Cl (space group Cmce)
functional: GLLB-SC
effective mass of electrons: 2.80 m_0

BaSrTl<sub>2</sub>I<sub>6</sub> (space group R3), uniaxial strain ∥ [0001]: +1.5%
functional: r2SCAN meta-GGA
m<sub>h</sub>* (harmonic average over directions): 0.967 m_0
median ħω of optical transitions: 6.237 eV
strain energy per atom: 0.191 meV per atom
uniaxial stress (+ tensile, − compressive): 0.096 GPa

1T-TaS2 (space group P-3m1), -1.5% uniaxial strain along [11-20]
functional: GGA-PBEsol
DOS within ~0.2 eV of E<sub>F</sub>: 0.499 states/eV per atom
Fermi velocity averaged over the Fermi surface: 5.301 10⁵ m/s

YAg<sub>2</sub>Zn (space group C2/c)
functional: GGA-PBEsol
E<sub>f</sub>: -0.30 eV atom⁻¹

InAl<sub>3</sub>As<sub>3</sub>Bi (space group Amm2)
functional: SevenNet-l3i5 (machine-learned potential)
bulk modulus B<sub>0</sub>: 50 GPa

Sr3Fe2O4Cl2 (space group I4/mmm)
functional: HSE06 hybrid DFT
max. atomic spin moment m<sub>s</sub>: 3.717 μ_B
measured: ordered moment 2.82 μB (for Fe)

S (space group Pm-3m), under 1.5 GPa pressure
functional: r2SCAN meta-GGA
ν<sub>VRH</sub>: 0.416
aggregate compressional wave velocity V<sub>P</sub>: 6.141 km s⁻¹
transverse sound velocity v<sub>t</sub> of the polycrystalline aggregate: 2.330 km s⁻¹
Debye temperature Θ<sub>D</sub> from the average sound velocity: 308.1 K
measured: S (amorphous, glassy) at ambient pressure: Poisson's ratio 0.379 (273 K); S (α, orthorhombic, Fddd) at ambient pressure: Debye temperature 250 K (40 K)

Pt<sub>7</sub>Ge<sub>2</sub>Si<sub>2</sub> (space group P3m1)
functional: r2SCAN meta-GGA
DOS within ~0.4 eV of E<sub>F</sub>: 0.338 states/eV per atom

Ta<sub>4</sub>C<sub>3</sub>P (space group R-3m)
functional: r2SCAN meta-GGA
density ρ: 13.30 g/cc
mean distance to the closest neighbouring atom: 2.257 Å
a-axis length: 3.199 Å
unit-cell parameter c: 33.41 Å
mean radius of the first coordination shell around the tantalum site: 2.226 Å

Co<sub>6</sub>PtNi (space group C2/m), uniaxial strain ∥ [100]: +1.2%
functional: GGA-PBEsol
maximum first-shell Ni–neighbour separation r<sub>max</sub>: 2.524 Å
avg. transverse strain ε<sub>T</sub>: -0.394 %

CdHfRh<sub>4</sub>Zn<sub>2</sub> (space group P4/mmm)
functional: MS-PBEl
DOS within ~0.2 eV of E<sub>F</sub>: 0.354 states/eV per atom

Pd3Te8 (space group R-3)
functional: r2SCAN meta-GGA
volume per atom: 25.6 Å³/atom

Rb3RhO4 (space group I4/mmm), -3% uniaxial strain along [100]
functional: PBEsol+DMFT
calculated bandgap: 0.00 eV

VTe<sub>2</sub> (space group P6<sub>3</sub>mc)
functional: SOGGA11
remark: doubtful
magnetocrystalline anisotropy per atom (positive favours an easy axis over an easy plane): -0.026 meV per atom
magnetocrystalline anisotropy energy per unit volume (positive values favor an easy axis): -0.168 MJ/m³
m<sub>L</sub> (most magnetic element): -0.004 μ_B

LaLu<sub>5</sub>IrS<sub>2</sub> (space group Amm2)
functional: HSE06 hybrid DFT
calculated bandgap: 0.00 eV

Co<sub>4</sub>PtCu (space group Pmm2)
functional: SevenNet-0 (machine-learned potential)
G<sub>VRH</sub>: 51.52 GPa
Young's modulus E in the Hill approximation: 142.1 GPa
ν<sub>VRH</sub>: 0.379
aggregate compressional wave velocity V<sub>P</sub>: 4.778 km s⁻¹
transverse sound velocity v<sub>t</sub> of the polycrystalline aggregate: 2.111 km s⁻¹
Debye temperature Θ<sub>D</sub> from the average sound velocity: 311.3 K

TiVSn<sub>2</sub>S<sub>8</sub> (space group P-3m1), (0001) plane strained biaxially by -3.6%, remaining dimensions unchanged
functional: PBEsol+SOC
DOS within ~0.4 eV of E<sub>F</sub>: 0.289 states/eV per atom
max. atomic spin moment m<sub>s</sub>: 1.079 μ_B
maximum absolute m<sub>orb</sub> over all atomic sites: 0.010 μ_B

BaMgCu (space group P4/nmm), on the lattice of BaMgAu
functional: r2SCAN meta-GGA
bulk modulus B<sub>0</sub>: 13 GPa

Al<sub>3</sub>B<sub>2</sub>As<sub>5</sub> (space group Imm2), keeping the Ga<sub>3</sub>B<sub>2</sub>As<sub>5</sub> lattice
functional: MS0
effective mass of electrons: 0.33 m_0

ZnTiF<sub>6</sub> (space group Fm-3m), under 16 GPa pressure
functional: HSE06 hybrid DFT
a-axis length: 7.474 Å
density ρ: 3.616 g/cc
mean distance to the closest neighbouring atom: 1.830 Å
d<sub>min</sub>(Zn–first shell): 1.920 Å
maximum first-shell Zn–neighbour separation r<sub>max</sub>: 1.920 Å
ΔV/V<sub>0</sub>: -11.90 %

Ca<sub>2</sub>Au<sub>2</sub>Cd<sub>3</sub> (space group C2/m)
functional: PET-MAD-S 1.6 (machine-learned potential)
G<sub>VRH</sub>: 21.78 GPa
Young's modulus E in the Hill approximation: 57.87 GPa
ν<sub>VRH</sub>: 0.329
aggregate compressional wave velocity V<sub>P</sub>: 3.214 km s⁻¹
transverse sound velocity v<sub>t</sub> of the polycrystalline aggregate: 1.624 km s⁻¹
Debye temperature Θ<sub>D</sub> from the average sound velocity: 189.8 K

IrPd<sub>3</sub> (space group Pm-3m)
functional: SOGGA
remark: without LO-TO splitting
ω<sub>max</sub>(Γ): 237 cm^-1

KLaSn<sub>2</sub>O<sub>6</sub> (space group P4/mmm)
functional: r2SCAN meta-GGA
remark: doubtful
m<sub>h</sub>* (harmonic average over directions): 1.956 m_0

Co<sub>6</sub>N (space group P-31m), ferromagnetic configuration
functional: r2SCAN meta-GGA
total magnetic moment per atom: 1.59 μB per atom

CoCu2 (space group P21/m)
functional: SevenNet-l3i5 (machine-learned potential)
remark: not the ground state
G<sub>VRH</sub>: 59.83 GPa
Young's modulus E in the Hill approximation: 163.3 GPa
ω<sub>max</sub>(Γ) of the simulation cell: 271.5 cm^-1
ν<sub>VRH</sub>: 0.364
aggregate compressional wave velocity V<sub>P</sub>: 5.581 km s⁻¹
transverse sound velocity v<sub>t</sub> of the polycrystalline aggregate: 2.578 km s⁻¹

Na<sub>2</sub>Nb<sub>2</sub>Se<sub>3</sub>O (space group P3m1)
functional: MACE-MPA-0 (machine-learned potential)
minimum optical phonon frequency ω<sub>min</sub> at the Γ point (imaginary modes negative): 31.54 cm^-1

Ca<sub>2</sub>Si<sub>3</sub>O<sub>8</sub> (space group C2/m), under biaxial strain of +0.5% in the (001) plane
functional: AM05
calculated direct band gap: 4.742 eV

ScAuTe2 (space group R-3m)
functional: GGA-PBEsol
volume per atom: 25.3 Å³/atom

Ir<sub>7</sub>In (space group Fm-3m)
functional: r2SCAN meta-GGA
E<sub>f</sub>: 0.02 eV atom⁻¹

CuGe2O5 (space group P-1), on the lattice of CdGe2O5
functional: revPBE0
calculated bandgap: 3.73 eV

YBO<sub>2</sub>Se (space group Cmc2<sub>1</sub>), uniaxial strain ∥ [010]: +1.2%
functional: MACE-MPA-0+D3(BJ) (machine-learned potential)
volume per atom: 19.2 Å³/atom

Cd3STe2 (space group Imm2), -3% biaxial strain in the (001) plane, other dimensions held
functional: r2SCAN meta-GGA
average in-plane stress (tensile positive): -3.410 GPa